Computed values

- CsEuS2 (space group R-3m), (11-20) surface, 4.1 Å film: r²SCAN largest spin moment on one atom 6.149 μB
- (110)-oriented fluorite NpO2 surface, film thickness 9.4 Å: r²SCAN net magnetic moment 1.0 μB per atom
- ε′-FeH, Co_Fe (site 1 of 2), 25% Co doping: TM density of states within about 0.4 eV of the Fermi level 0.479 states/eV per atom, spin polarisation near the Fermi level -48.71 %, net spin moment of the cell 8.023 μB, largest spin moment on one atom 2.408 μB
- PrNiGe2 (space group Cmcm, orthorhombic): PET-OMat-S (machine-learned potential) volume 19 Å³ per atom
- β-Al2TiO5 (space group Cmcm, orthorhombic), Cr_Al, 25% Cr doping: RS-DDH theoretical widest gap near the Fermi level 3.950 eV, theoretical gap between filled and empty levels 3.950 eV, net spin moment of the cell 3 μB, largest spin moment on one atom 2.519 μB
- Lu3TeSe2H3 (space group R32, rhombohedral): r²SCAN+rVV10 theoretical band gap 1.9 eV
- Y2Cu3Si (space group Pmm2), Al substituting for Si, 1 in 4: GAM (remark: doubtful: it relaxed to a cell whose proportions differ from the given one's by over 8%) density of states within about 0.4 eV of the Fermi level 0.607 states/eV per atom
- RhTe6Cl3 (space group R-3c, rhombohedral): rVV10 theoretical widest gap near the Fermi level 0.855 eV, theoretical gap between filled and empty levels 0.855 eV
- ZrNbSn2S8 (space group Pm, monoclinic), Ga_Sn (site 2 of 2), site fraction 1/8: r²SCAN+D3(BJ) lattice constant a 6.422 Å, lattice constant b 3.603 Å, lattice constant c 11.66 Å, change in volume per atom -0.771 %
- (110)-oriented HfRhCuAl surface (space group F-43m, cubic), film thickness 4.4 Å: GGA-PBEsol density of states within about 0.2 eV of the Fermi level 1.052 states/eV per atom
- ordered Hf0.6Zr0.4N (space group Cm, monoclinic), V_Hf^0 (site 2 of 3), periodic cell with 30 atoms: HSE density of states within about 0.4 eV of the Fermi level 0.243 states/eV per atom
- (010)-oriented Rh3Zn2Al surface (space group Cmmm, orthorhombic), film thickness 6.3 Å: r²SCAN mean distance to the nearest neighbour 2.546 Å, distance between the film's outermost nuclei 4.385 Å, shortest distance between two atoms 2.533 Å
- WB4 (space group Immm, orthorhombic): MACE-MPA-0 (machine-learned potential) bulk modulus 263 GPa [observed: WB4 (hexagonal hP10, P63/mmc): bulk modulus = 262.5 GPa (single crystal, 295 K, single-crystal X-ray diffraction under pressure to 54 GPa)]
- Cs5H4Br (space group C2/m, monoclinic): r²SCAN volume 36 Å³ per atom
- (110)-oriented Mg3La4Y surface (space group P4/mmm, tetragonal), film thickness 13.6 Å: r²SCAN+SOC theoretical band gap 0.0 eV
- (101)-oriented Ti4Ru5Sn surface (space group P4/mmm, tetragonal), film thickness 9.0 Å: GGA-PBEsol surface energy 2.9 J/m²
- LaSc5Al4 (space group P4/mmm): vdW-DF3-opt2 density of states within about 0.2 eV of the Fermi level 0.599 states/eV per atom
- Sr2RuGa (space group R3m, rhombohedral): GGA-PBEsol density of states within about 0.4 eV of the Fermi level 0.692 states/eV per atom
- Cu2ZnGeS2Te2 (space group Fmm2, orthorhombic), Si_Ge, site fraction 1/4: r²SCAN density of states within about 0.4 eV of the Fermi level 0.105 states/eV per atom
- (100)-oriented Zr2Co2Al surface (space group P4/mbm, tetragonal), film thickness 3.4 Å: PET-OMat-S (machine-learned potential) surface energy 1.7 J/m²
- (111)-oriented Cu3Ge surface (space group Pm-3m, cubic), film thickness 14.8 Å: HISS work function 4.8 eV [observed: Cu3Ge (ε1, orthorhombic, Pmmn): work function = 4.47 eV (film, epitaxial on c-plane sapphire, average, calibrated against HOPG, KPFM)]
- (100)-oriented tetragonal perovskite CsSrCl3 surface, film thickness 3.9 Å: PBEsol+D4+SOC ionization potential 6.4 eV
- ordered Mg0.25Cd0.5Hg0.25Te (space group R3m, rhombohedral): GGA-PBEsol hole mass (harmonic mean over directions) 0.092 m_e, shear modulus (Hill average) 13.44 GPa, Young's modulus (Hill average) 36.25 GPa, elastic constant C11 62.47 GPa, elastic constant C12 31.47 GPa
- BeAg2SnSe4 (space group I-4), (100) surface, 14.7 Å film: GGA-PBEsol (remark: doubtful: the k-mesh, or the interpolation on it, may be too coarse) work function 5.3 eV
- TaW2MoSe8 (space group Cm, monoclinic), Te_Se (site 8 of 8), 3.12% Te doping: r²SCAN+D3(BJ)-ATM density of states within about 0.4 eV of the Fermi level 0.231 states/eV per atom
- Ti3AuAl2 (space group P4/mmm), neutral H interstitial, 24-atom cell: rSCAN density of states within about 0.4 eV of the Fermi level 0.798 states/eV per atom
- InGa2AlO6 (space group R-3), (11-20) surface, 10.3 Å film: r²SCAN electron affinity 4.9 eV
- Sc4BiTe3 (space group I4/mmm, tetragonal): SCAN (remark: doubtful: it includes the strain energy of another functional's geometry) formation energy -1.1 eV per atom
- ilmenite CdSnO3 (space group R-3, rhombohedral), Rh_Sn, site fraction 1/8: r²SCAN+D3(BJ)-ATM net spin moment of the cell 1 μB
- (110)-oriented Ca3SnSe4 surface (space group P4/mmm, tetragonal), film thickness 5.9 Å: SCAN+rVV10 (remark: doubtful: it includes the strain energy of another functional's geometry) surface energy 0.4 J/m²
- Y3PdIn5 (space group P31m), neutral In vacancy (12-fold site), 27-atom cell: HSE density of states within about 0.4 eV of the Fermi level 0.310 states/eV per atom
- BaAgO2 (space group P4/mmm, tetragonal), Au_Ag (site 1 of 2), 12.5% Au doping: r²SCAN lattice constant a 4.285 Å, lattice constant c 3.659 Å, mean distance from the doped site to its 4 nearest neighbours 2.031 Å, change in volume per atom 0.360 %